Simulation summary

| Compound | Symmetry | Case | measured | Functional | Remark | Result |
|---|---|---|---|---|---|---|
| WCr3O12 | Pmm2 | on the lattice of WRe3O12 | - | rVV10 | - | density of states within about 0.4 eV of the Fermi level 0.245 states/eV per atom; spin polarisation near the Fermi level -19.39 %; largest spin moment on one atom 0.112 μB |
| BiAl2Ni4Sb | Pm | - | - | PET-OMat-S (machine-learned potential) | - | formation energy -0.2 eV per atom |
| Co2WMoTa4 | P4/mmm | (110) plane strained biaxially by +0.75% | - | CHGNet 0.3.0 (machine-learned potential) | - | volume 16 Å³ per atom |
| VTiW2O8 | Immm | (001) plane strained biaxially by +1.2% | - | LDA+U | not the ground state | magnetic moment 0.2 μB per atom |
| CdPbSSe | Pmm2 | at the lattice parameters of PbZnSSe | - | r²SCAN | - | mean distance to the nearest neighbour 2.560 Å; mean distance from the Cd site to its 4 nearest neighbours 2.518 Å |
| CaCuP | P63/mmc | +1.5% uniaxial strain along [0001] | - | GGA-PBEsol | - | density of states within about 0.2 eV of the Fermi level 0.182 states/eV per atom; energy relative to the unstrained cell 1.217 meV/atom; uniaxial stress, positive in tension 1.265 GPa |
| Mg5CoO6 | P3m1 | - | - | GGA-PBE | - | largest spin moment on one atom 2.562 μB |
| Al2RuB6 | R-3m | - | - | MACE-MPA-0 (machine-learned potential) | - | formation energy 0.0 eV per atom |
| ZrNbRu2Si2 | Pm | +2% biaxial strain in the (010) plane | - | r²SCAN | - | volume 15 Å³ per atom |
| Mo2W3N5 | Cm | (100) plane strained biaxially by -0.5% | - | WC | - | density of states within about 0.2 eV of the Fermi level 0.513 states/eV per atom |
| Nb2ZrN3 | P-62m | at the lattice parameters of TaNb2N3 | - | r²SCAN | - | calculated band gap 0.0 eV |
| BaSr3Ni4F16 | Cm | - | - | PBE+U | - | magnetic moment 0.0 μB per atom |
| MoNiP2 | P6_3/mmc | uniaxial [0001] strain of +2.4%, laterally clamped | - | MACE-MPA-0 (machine-learned potential) | - | energy relative to the unstrained cell 7.111 meV/atom; uniaxial stress, positive in tension 6.749 GPa |
| rhombohedral FeBiO3 | R3c | - | highest zone-centre phonon 598.84 cm⁻¹ (R3c, E mode, highest Raman-active mode) | SevenNet-l3i5 (machine-learned potential) | without LO-TO splitting | highest zone-center phonon 597 cm⁻¹ |
| Co3Ru | R-3m | (0001) plane strained biaxially by -1% | - | optB88-vdW | - | density of states within about 0.2 eV of the Fermi level 1.365 states/eV per atom; mean Fermi velocity 3.094 10⁵ m/s; spin polarisation near the Fermi level -30.10 %; largest spin moment on one atom 1.541 μB |
| rhombohedral RbGeI3 | - | - | RbGeI3 (Pm-3m): volume 43.07 Å³/atom (diffraction) | r²SCAN | - | volume 43 Å³ per atom |